{"formula": "Cu4PdNiSn2", "sg": "Pmm2", "case": "-3% biaxial strain in the (001) plane", "xc": "PBEsol", "lattice parameter along the a axis [Å]": 4.185, "cell parameter along the b axis [Å]": 5.233, "unit-cell edge length c [Å]": 4.973, "volumetric mass density [g/cm^3]": 10.01, "average nearest-neighbor distance [Å]": 2.557, "maximum distance from Pd to its first-shell neighbors [Å]": 2.972}
{"formula": "rhodochrosite (MnCO₃)", "sg": "R3̄c", "case": "[112̄0] axis strained uniaxially by +1%", "xc": "PBEsol", "lattice parameter along the a axis [Å]": 4.746, "unit-cell edge length c [Å]": 15.34, "volumetric mass density [g/cm^3]": 3.803, "average nearest-neighbor distance [Å]": 1.467, "minimum first-shell distance around Mn [Å]": 2.161, "maximum distance from Mn to its first-shell neighbors [Å]": 2.179, "experimental value": "unstrained MnCO3 (rhodochrosite, R-3c): a = 4.777, c = 15.66 Å (synthetic), density 3.6 g/cm³"}
{"formula": "ordered Ta₀.₅Nb₀.₅Ru₃", "sg": "P4/mmm", "case": "+1.6% (001) biaxial strain", "xc": "LDA", "lattice parameter along the a axis [Å]": 3.883, "unit-cell edge length c [Å]": 7.506, "volumetric mass density [g/cm^3]": 12.92, "average nearest-neighbor distance [Å]": 2.700, "minimum first-shell distance around Nb [Å]": 2.700, "maximum distance from Nb to its first-shell neighbors [Å]": 2.746}
{"formula": "SrAl₂GeO₆", "sg": "P4/mmm", "case": "P = 2 GPa", "xc": "PBEsol", "lattice parameter along the a axis [Å]": 3.730, "unit-cell edge length c [Å]": 7.380, "volumetric mass density [g/cm^3]": 5.017, "average nearest-neighbor distance [Å]": 1.998, "⟨d⟩ from the Al site to its 6 NNs [Å]": 1.859}
{"formula": "Ba₃Ti₂ZrO₉", "sg": "Cmmm", "xc": "r2SCAN", "lattice parameter along the a axis [Å]": 5.741, "cell parameter along the b axis [Å]": 17.22, "unit-cell edge length c [Å]": 4.089, "volumetric mass density [g/cm^3]": 6.105, "average nearest-neighbor distance [Å]": 2.159, "minimum first-shell distance around Ti [Å]": 1.962}
{"formula": "Ag₂CO₃", "sg": "P2₁/m", "case": "[010] axis strained uniaxially by -1.6%", "xc": "r2SCAN", "lattice parameter along the a axis [Å]": 3.178, "cell parameter along the b axis [Å]": 9.504, "unit-cell edge length c [Å]": 4.961, "volumetric mass density [g/cm^3]": 6.124, "average nearest-neighbor distance [Å]": 1.597, "minimum first-shell distance around O [Å]": 1.286, "experimental value": "Ag2CO3 (P21/m): a = 4.852, b = 9.549, c = 3.254 Å (295 K, synchrotron X-ray powder diffraction, on the paper's own axes); unstrained Ag2CO3 (P21/m): density 6.077 g/cm³ (given as specific gravity)"}
{"formula": "HgBe₃S₂Se₂", "sg": "Pmm2", "case": "-2% (010) biaxial strain", "xc": "r2SCAN", "lattice parameter along the a axis [Å]": 3.578, "cell parameter along the b axis [Å]": 3.737, "unit-cell edge length c [Å]": 10.70, "volumetric mass density [g/cm^3]": 5.222, "average nearest-neighbor distance [Å]": 2.198, "minimum first-shell distance around Be [Å]": 2.103}
{"formula": "Sr₂ScNbO₆", "sg": "Pmm2", "xc": "PBEsol", "lattice parameter along the a axis [Å]": 4.025, "cell parameter along the b axis [Å]": 8.079, "unit-cell edge length c [Å]": 4.071, "volumetric mass density [g/cm^3]": 5.133, "average nearest-neighbor distance [Å]": 2.097}
{"formula": "GaAl2BN4", "sg": "P-6m2", "case": "at 3 GPa", "xc": "PBE+D3(BJ)", "lattice parameter along the a axis [Å]": 3.041, "unit-cell edge length c [Å]": 11.12, "volumetric mass density [g/cm^3]": 3.553, "average nearest-neighbor distance [Å]": 1.756, "minimum first-shell distance around Al [Å]": 1.756, "maximum distance from Al to its first-shell neighbors [Å]": 1.756}
{"formula": "ordered Ge₁.₅Si₁.₅N₄", "sg": "R3", "case": "+1% (0001) biaxial strain", "xc": "PBE", "lattice parameter along the a axis [Å]": 9.540, "unit-cell edge length c [Å]": 5.774, "volumetric mass density [g/cm^3]": 4.534, "average nearest-neighbor distance [Å]": 1.784, "minimum first-shell distance around N [Å]": 1.748, "maximum distance from N to its first-shell neighbors [Å]": 1.883}
{"formula": "PbZnS2", "sg": "R-3m", "case": "at 2 GPa", "xc": "PBE", "lattice parameter along the a axis [Å]": 3.853, "unit-cell edge length c [Å]": 19.41, "volumetric mass density [g/cm^3]": 6.723, "average nearest-neighbor distance [Å]": 2.675, "minimum first-shell distance around Zn [Å]": 2.590, "maximum distance from Zn to its first-shell neighbors [Å]": 2.590}
{"formula": "HfTi7Si7Ge", "sg": "Pm", "xc": "r2SCAN", "lattice parameter along the a axis [Å]": 6.588, "cell parameter along the b axis [Å]": 3.663, "unit-cell edge length c [Å]": 10.08, "volumetric mass density [g/cm^3]": 5.344, "average nearest-neighbor distance [Å]": 2.498, "angle β between the conventional lattice vectors a and c [degrees]": 90.31}
{"formula": "Zr2TiSSe5", "sg": "Cm", "case": "-1% uniaxial strain along [010]", "xc": "r2SCAN+D3(BJ)", "lattice parameter along the a axis [Å]": 13.77, "cell parameter along the b axis [Å]": 3.654, "unit-cell edge length c [Å]": 8.825, "volumetric mass density [g/cm^3]": 5.111, "average nearest-neighbor distance [Å]": 2.574, "minimum first-shell distance around S [Å]": 2.436}
{"formula": "SnSi₅C₆", "sg": "P3m1", "case": "[112̄0] axis strained uniaxially by -3%", "xc": "LDA", "lattice parameter along the a axis [Å]": 3.136, "unit-cell edge length c [Å]": 15.56, "volumetric mass density [g/cm^3]": 4.229, "average nearest-neighbor distance [Å]": 1.884, "minimum first-shell distance around Si [Å]": 1.837, "maximum distance from Si to its first-shell neighbors [Å]": 1.917}
{"formula": "K₂Ti₇Cr₂O₁₉", "sg": "C2/m", "xc": "PBE+U", "lattice parameter along the a axis [Å]": 12.64, "cell parameter along the b axis [Å]": 3.812, "unit-cell edge length c [Å]": 15.70, "angle β between the conventional lattice vectors a and c [degrees]": 104.1}
{"formula": "Ag3Cu3Sn2", "sg": "Amm2", "case": "+0.8% biaxial strain in the (001) plane", "xc": "PBEsol", "lattice parameter along the a axis [Å]": 4.492, "cell parameter along the b axis [Å]": 5.837, "unit-cell edge length c [Å]": 9.938, "volumetric mass density [g/cm^3]": 9.580, "average nearest-neighbor distance [Å]": 2.718, "minimum first-shell distance around Ag [Å]": 2.732}
{"formula": "Li₂Sr₂CTe", "sg": "Pmn2₁", "case": "[100] axis strained uniaxially by -1.6%", "xc": "PBEsol", "lattice parameter along the a axis [Å]": 4.044, "cell parameter along the b axis [Å]": 7.530, "unit-cell edge length c [Å]": 8.524, "volumetric mass density [g/cm^3]": 4.206, "average nearest-neighbor distance [Å]": 2.523, "minimum first-shell distance around Te [Å]": 2.759}
{"formula": "TaSiC₂", "sg": "Pm", "xc": "LDA", "lattice parameter along the a axis [Å]": 5.655, "cell parameter along the b axis [Å]": 3.182, "unit-cell edge length c [Å]": 13.15, "volumetric mass density [g/cm^3]": 8.178, "average nearest-neighbor distance [Å]": 1.921, "angle β between the conventional lattice vectors a and c [degrees]": 91.22}
{"formula": "AlB₃N₂P₂", "sg": "P3m1", "xc": "PBEsol", "lattice parameter along the a axis [Å]": 3.030, "unit-cell edge length c [Å]": 10.00, "volumetric mass density [g/cm^3]": 3.119, "average nearest-neighbor distance [Å]": 1.791}
{"formula": "AuNiSn₂", "sg": "P6̄m2", "xc": "PBE", "lattice parameter along the a axis [Å]": 4.159, "unit-cell edge length c [Å]": 10.89, "volumetric mass density [g/cm^3]": 10.04, "average nearest-neighbor distance [Å]": 2.641, "minimum first-shell distance around Au [Å]": 2.686, "maximum distance from Au to its first-shell neighbors [Å]": 3.057}
{"formula": "c-BP", "case": "[111] axis strained uniaxially by +3%", "xc": "PBE", "lattice parameter along the a axis [Å]": 4.587, "volumetric mass density [g/cm^3]": 2.877, "average nearest-neighbor distance [Å]": 1.976, "minimum first-shell distance around B [Å]": 1.976, "maximum distance from B to its first-shell neighbors [Å]": 2.018, "avg. transverse strain ε_T [%]": -0.230, "experimental value": "unstrained BP (cubic, F-43m): density 2.97 g/cm³ (theoretical density); unstrained BP (zincblende, F-43m): a = 4.52 Å"}
{"formula": "Ca3Fe2AlSi3", "sg": "P63/mmc", "xc": "PBE", "lattice parameter along the a axis [Å]": 4.081, "unit-cell edge length c [Å]": 25.91}
{"formula": "ordered TiS₁.₅Se₀.₅", "case": "atomically thin sheet, +1% uniaxial strain along the shortest lattice vector", "xc": "LDA", "lattice parameter along the a axis [Å]": 3.322, "cell parameter along the b axis [Å]": 5.680, "average nearest-neighbor distance [Å]": 2.383, "thickness t measured between outermost atomic centres [Å]": 3.113, "minimum first-shell distance around Ti [Å]": 2.334, "maximum distance from Ti to its first-shell neighbors [Å]": 2.583}
{"formula": "Zn5SSe2Te2", "sg": "R3m", "xc": "PBE", "lattice parameter along the a axis [Å]": 4.149, "unit-cell edge length c [Å]": 50.75, "volumetric mass density [g/cm^3]": 5.084, "average nearest-neighbor distance [Å]": 2.483, "minimum first-shell distance around Te [Å]": 2.603, "maximum distance from Te to its first-shell neighbors [Å]": 2.667}